Calculations on Fe2PdNi [P4/mmm] (-1.5% biaxial strain in the (001) plane) with PBEsol yield a magnetic moment of 1.6 μB per atom.
Calculations on monoclinic Au$_{7}$InO$_{4}$ [#12] with PBEsol yield a volume of 18 Å³ per atom.
Calculations on NiAs-type molybdenum mononitride [#194] with PBE yield a density of states within about 0.2 eV of the Fermi level of 0.488 states/eV per atom and a mean Fermi velocity of 6.832 10⁵ m/s.
Calculations on rhombohedral ordered Mg$_{0.2}$Hg$_{0.8}$S$_{0.8}$Se$_{0.2}$ [#160] with PBEsol yield a density of 6.712 g/cm³, a mean distance to the nearest neighbour of 2.531 Å, a lattice constant a of 4.170 Å, a lattice constant c of 50.95 Å and a mean distance from the Hg site to its 4 nearest neighbours of 2.571 Å.
With EAM (force field), we obtain for Ti [Im-3m] a volume of 18 Å³ per atom. In experiments on Ti (Im-3m), the volume is 17.68 Å³/atom (298 K, diffraction).
With PET-OMat-S (machine-learned potential), we obtain for monoclinic Al$_{5}$Cu$_{4}$Ag [#12] a shear modulus (Hill average) of 52.25 GPa, a Young's modulus (Hill average) of 133.7 GPa, a Poisson's ratio (Hill average) of 0.280, a longitudinal speed of sound in a polycrystal of 5.532 km/s, a transverse speed of sound in a polycrystal of 3.060 km/s and an elastic Debye temperature of 413.5 K.
With EAM (force field), we obtain for orthorhombic NiPt$_{2}$Co [#47] a volume of 13 Å³ per atom.
Calculations on orthorhombic Sn$_{2}$TiGeO$_{8}$ [#35] with r2SCAN yield a formation energy of -2.2 eV per atom.
Calculations on rhombohedral ordered Cd$_{0.5}$Hg$_{0.5}$Se$_{0.5}$Te$_{0.5}$ [#160] (-0.5% [0001] uniaxial strain) with LDA yield a volume of 31 Å³ per atom.
With PET-OMat-S+D3(BJ) (machine-learned potential), we obtain for monoclinic VTi$_{2}$HfO$_{8}$ [#8] a volume of 13 Å³ per atom.
Calculations on rhombohedral ordered HgS$_{0.5}$Se$_{0.5}$ [#166] with PBE yield a volume of 23 Å³ per atom.
With PET-OMat-S (machine-learned potential), we obtain for orthorhombic ordered Zr$_{0.5}$Ti$_{0.5}$O$_{2}$ [#31] a volume of 19 Å³ per atom.
With r2SCAN, we obtain for WC-type tantalum(IV) carbide [#187] a calculated band gap of 0.0 eV.
Calculations on orthorhombic Sn$_{2}$AuNi$_{5}$ [#38] (-4.5% uniaxial deformation along [010], cell otherwise fixed) with PBE yield a density of states within about 0.2 eV of the Fermi level of 0.520 states/eV per atom.
Calculations on Pb2MgMoO6 [Fm-3m] with PBE yield a formation energy of -1.8 eV per atom.
Calculations on trigonal ordered Mg$_{2}$Ge$_{0.5}$Si$_{0.5}$O$_{4}$ [#156] with HSE06@PBE yield a calculated band gap of 5.9 eV.